{"formula": "ZnY2BaO5", "sg": "Pnma, #62", "xc": "revPBE", "V/N [Å³ per atom]": 14, "measured": "volume = 13.81 Å³/atom (diffraction)"}
{"formula": "cubic Mo4GaS8", "xc": "r2SCAN+D3", "V/N [Å³ per atom]": 18, "measured": "volume = 17.77 Å³/atom (diffraction)"}
{"formula": "MoPt2-type Pt2V", "sg": "Immm, #71", "xc": "MACE-MPA-0 (a learned potential that was trained on PBE), at its own relaxed structure and not DFT's", "V/N [Å³ per atom]": 15, "measured": "volume = 14.39 Å³/atom (diffraction)"}
{"formula": "α-sodium trioxovanadate(V)", "xc": "HSE", "V/N [Å³ per atom]": 14, "measured": "NaVO3 (Cc): volume = 13.74 Å³/atom (diffraction)"}
{"formula": "calciotantite (Ta4CaO11)", "xc": "vdW-DF3-opt2", "V/N [Å³ per atom]": 13, "measured": "volume = 12.84 Å³/atom (diffraction)"}
{"formula": "chalcopyrite ZnGeAs2", "sg": "I-42d", "xc": "BLYP", "V/N [Å³ per atom]": 25, "measured": "volume = 22.40 Å³/atom (diffraction)"}
{"formula": "BaSm2Ti4O12", "sg": "Pm", "xc": "r2SCAN+rVV10", "V/N [Å³ per atom]": 12}
{"formula": "CoTa2O6", "sg": "P42/mnm", "xc": "B3LYP", "V/N [Å³ per atom]": 12, "measured": "volume = 11.43 Å³/atom (diffraction)"}